{"compound": "ZnRu7Si8", "space_group": "Fd-3m", "system": "dopants far apart", "method": "PET-OMat-S (machine-learned potential)", "interaction energy of the pair (negative for attraction) [eV]": -0.043}
{"compound": "HfSe2", "space_group": "R-3m", "system": "2D sheet, 4-layer stack", "method": "SCAN", "calculated band gap [eV]": 0.7, "experiment": "bulk HfSe2 (P-3m1): band gap 1.1 eV"}
{"compound": "Na3InP2", "space_group": "P21/c", "system": "tin incorporated on the indium sublattice (site 1 of 2), sublattice concentration 1/8", "method": "DFT (LDA)", "calculated widest gap near the Fermi level [eV]": 0.454, "calculated gap between filled and empty levels [eV]": 0.000, "experiment": "undoped Na3InP2 (P21/c): band gap 1.37 eV (powder, UV-Vis reflectance)"}
{"compound": "SrTeF6(100) surface", "space_group": "C2/m", "system": "film thickness 8.9 Å", "method": "DFT-PBEsol", "surface energy [J/m²]": 0.2}
{"compound": "Cr2Al3", "space_group": "P4132", "system": "(001) surface, 6.5 Å film", "method": "DFT-PBEsol", "remark": "doubtful", "surface energy [J/m²]": 2.0}
{"compound": "FeAlGe", "space_group": "I4mm", "system": "antimony incorporated on the germanium sublattice, sublattice concentration 1/9", "method": "PBEsol+DMFT", "largest lasting moment of a d shell in the paramagnet [μB]": 0.808, "largest instantaneous moment of a d shell [μB]": 1.801}
{"compound": "NbCo5(100) surface", "space_group": "Cmmm", "system": "film thickness 5.3 Å", "method": "DFT-r2SCAN", "mean distance to the nearest neighbour [Å]": 2.471, "distance between the film's outermost nuclei [Å]": 3.804, "shortest distance between two atoms [Å]": 2.370}
{"compound": "Pd6AgAlGa", "space_group": "Fmm2", "method": "DFT-r2SCAN", "volume [Å³ per atom]": 15}
{"compound": "Mg14InBi", "space_group": "P-6m2", "system": "Ca substituting for Mg (next to 1 Bi, 1 In and 10 Mg), 1 in 42", "method": "DFT-PBEsol", "substitution energy [eV]": -0.3}
{"compound": "α-Ti3AlC2", "system": "boron incorporated on the carbon sublattice, sublattice concentration 1/16", "method": "optB88-vdW", "remark": "doubtful: it includes the strain energy of another functional's geometry", "substitution energy [eV]": 1.4}
{"compound": "Mo2Pd3(110) surface", "space_group": "I4/mmm", "system": "film thickness 5.8 Å", "method": "DFT-r2SCAN", "work function [eV]": 4.6}
{"compound": "Sc6Ga2O", "space_group": "Fm-3m", "system": "neutral nitrogen interstitial, supercell of 36 atoms", "method": "DFT (LDA)", "density of states within about 0.4 eV of the Fermi level [states/eV per atom]": 0.873}
{"compound": "NaAg3ZrSe3S", "space_group": "R3m", "method": "DFT-r2SCAN", "transverse speed of sound in a polycrystal [km/s]": 1.511, "elastic Debye temperature [K]": 168.1}
{"compound": "RbC2N2I3", "space_group": "Pmmn", "system": "selenium incorporated on the iodine sublattice (1-fold site), sublattice concentration 1/12", "method": "vdW-DF2", "remark": "doubtful: it includes the strain energy of another functional's geometry", "substitution energy [eV]": 1.0}
{"compound": "Hf2Zr3SSe9", "space_group": "Cm", "method": "DFT (LDA)", "remark": "doubtful: it includes the strain energy of another functional's geometry", "formation energy [eV per atom]": -1.4}
{"compound": "ScSn3", "space_group": "P63/mmc", "method": "DFT-r2SCAN", "density of states within about 0.4 eV of the Fermi level [states/eV per atom]": 0.563}